Calculated properties

Q: What does r2SCAN+rVV10 give for Cd2SnPbAs2Sb2 (P1)?
A: The density of states within about 0.4 eV of the Fermi level is 0.091 states/eV per atom.

Task: estimate the r²SCAN result for a neutral Cr-on-Al antisite in Cr6AlP (Pm-3) (32-atom cell).
Answer: density of states within about 0.4 eV of the Fermi level 0.748 states/eV per atom

Task: estimate the GGA-PBEsol result for a neutral Pd vacancy (V_Pd) in RuPt6Pd (P4/mmm) (32 atoms/cell).
Answer: density of states within about 0.4 eV of the Fermi level 1.425 states/eV per atom

When YFe4Ge2 (Pnnm) is measured, the ordered moment is 0.63 μB (polycrystal, for Fe, 1.5 K, neutron powder diffraction).
Task: estimate the HSE result for YFe4Ge2 (P42/mnm).
Answer: density of states within about 0.4 eV of the Fermi level 0.428 states/eV per atom, spin polarisation near the Fermi level -25.06 % and largest spin moment on one atom 2.849 μB

Task: estimate the rev-vdW-DF2 result for substitutional Br on the Te site (Br_Te) in Zr6RuTe2 (P31m) (sublattice concentration 1/6).
Answer: density of states within about 0.4 eV of the Fermi level 0.839 states/eV per atom

Q: What does GGA-PBEsol give for substitutional Ge on the Al site (Ge_Al) (site 4 of 6) in IrPtNi4Al6 (P1) (sublattice concentration 1/18)?
A: The density of states within about 0.4 eV of the Fermi level is 0.380 states/eV per atom.

Q: What does optPBE-vdW give for a neutral Cs vacancy in CsGaP (Immm) (30-atom cell)?
A: The density of states within about 0.4 eV of the Fermi level is 0.236 states/eV per atom.

Task: estimate the HSE result for Nb3Ni (Pm-3n).
Answer: density of states within about 0.4 eV of the Fermi level 0.831 states/eV per atom